Simulation summary

Calculations on BiSbO₄ [Cmmm] (under 12 GPa pressure) with r²SCAN yield a theoretical direct band gap of 2.533 eV.

With GGA-PBE, we obtain for Fe₂ZrSi₂ [I4/mmm] (+2.4% (001) biaxial strain, out-of-plane dimension fixed) a theoretical band gap of 0.0 eV.

With SCAN, we obtain for Zr₄CN₃ [Pm3̄m] a D(E) averaged from about 0.2 eV below to about 0.2 eV above EF of 0.292 states/eV per atom.

With GGA-PBE, we obtain for CsScMoWO8 [P3m1] a unit cell dimension a of 5.893 Å, a cell parameter along the c axis of 8.416 Å, a crystal density of 3.843 g/cm3 and an avg. NN distance rNN of 1.937 Å.

Calculations on Ga₂AlN₃ [P3m1] with LDA yield a bulk elastic modulus of 205 GPa.

Calculations on Ga2AlAs3 [I-4m2] (+3% biaxial strain in the (001) plane) with GGA-PBE yield an E_strain of 12.95 meV per atom and a mean in-plane stress (negative in compression) of 2.873 GPa.

With r²SCAN+rVV10, we obtain for a nanosheet of Hf₃SnSe₂S₆ an electron affinity (EA) of 6.3 eV.

With GGA-PBEsol, we obtain for CoPd₃Si₄ [Pm] a d_min(Si–first shell) of 2.299 Å and a distance from silicon to the furthest atom in its first coordination sphere of 2.853 Å.

Calculations on L10 AuAg [P4/mmm] ((100) biaxial strain, ε = +1%) with EAM (force field) yield an E_strain of 1.929 meV per atom and a mean in-plane stress (negative in compression) of 1.820 GPa.

Calculations on Al₃GaSb₄ [P4̄3m] with GGA-PBE yield a unit cell dimension a of 6.228 Å, a crystal density of 4.384 g/cm3, an avg. NN distance rNN of 2.697 Å, a d_min(Sb–first shell) of 2.697 Å and a distance from antimony to the furthest atom in its first coordination sphere of 2.697 Å.

With PET-OMAD-S (machine-learned potential), we obtain for Ag₂PbSnTe₄ [I4̄] a cell volume per atom of 36 Å³ per atom.

With SevenNet-0 (machine-learned potential), we obtain for EuGa₃Al [I4mm] (uniaxial strain ε = +0.8% along [001]) a cell volume per atom of 21 Å³ per atom.

With PET-OMat-S+D3(BJ) (machine-learned potential), we obtain for Zn₄Te₂SSe [Amm2] (under 2 GPa pressure) a cell volume per atom of 24 Å³ per atom.

With PBE+U, we obtain for GdFe₄Ga₂ [Pnnm] a ΔEf of -0.2 eV per atom.

Calculations on Pb₄SnS₂Te₃ [C2/m] ((001) biaxial strain, ε = +1%) with GGA-PBE (remark: doubtful: so small a gap may close between the k-points) yield a theoretical band gap of 0.1 eV.

Calculations on Hf3TiC4 [P4/mmm] with GGA-PBE yield a ΔEf of -0.9 eV per atom.

With GGA-PBEsol, we obtain for a sheet of SbRhS4 a mean in-plane stiffness (2D Young's modulus) of 75.12 N/m.

Calculations on InAlAsSb [P4̄m2] with PBEsol+D3(BJ) yield a ΔEf of -0.1 eV per atom.

Calculations on Sn5GeSi10 [P2] with GGA-PBEsol yield a cell volume per atom of 24 Å³ per atom.

With PET-OMAD-S (machine-learned potential), we obtain for CuAlTe₂ [P3m1] ((0001) biaxial strain, ε = -1%) a cell volume per atom of 27 Å³ per atom.

Calculations on Ga2AlPAs2 [I-4m2] (+3% biaxial strain in the (001) plane) with r²SCAN yield a cell volume per atom of 23 Å³ per atom.

Calculations on HfZrMo4N6 [P312] with GGA-PBEsol yield a lowest zone-center optical phonon frequency (negative if imaginary) of 153.7 cm^-1.

With PET-OMAD-S (machine-learned potential), we obtain for NiS [P4₂/mmc] a cell volume per atom of 15 Å³ per atom. In the lab, NiS (R3m) shows a volume of 14.02 Å³/atom (diffraction).

With GGA-PBE, we obtain for Li₄InGe [P6̄m2] a ΔEf of -0.2 eV per atom.

Calculations on Hf₂N [P4₂/mnm] ((001) biaxial strain, ε = -1%) with GGA-PBE yield a D(E) averaged from about 0.2 eV below to about 0.2 eV above EF of 0.409 states/eV per atom.

Calculations on CuPt-ordered In2SbAs [R3m] with GGA-PBE yield a lowest zone-center optical phonon frequency (negative if imaginary) of 36.34 cm^-1.

Calculations on NiAs-type MgTe [P63/mmc] with GW (G₀W₀@PBE) yield a theoretical band gap of 1.6 eV. In the lab, MgTe (zincblende, F-43m) shows a band gap of 3.4 eV (direct, low temperature).

Calculations on ZrSSe [R3m] with PET-OMat-S (machine-learned potential) yield a cell volume per atom of 25 Å³ per atom.

With PBE+U, we obtain for Mn₂V₃O₈ [P6₃mc] a ΔEf of -2.3 eV per atom.

With GGA-PBE, we obtain for a nanosheet of In₂SeS a ΔEf of -0.5 eV per atom.

Calculations on YScAlN₃ [Imm2] with rSCAN yield a hole eff. mass (directional harmonic avg.) of 0.400 mₑ.

With r²SCAN+rVV10, we obtain for HfSi₂C₂Sn [Imm2] a D(E) averaged from about 0.2 eV below to about 0.2 eV above EF of 0.162 states/eV per atom.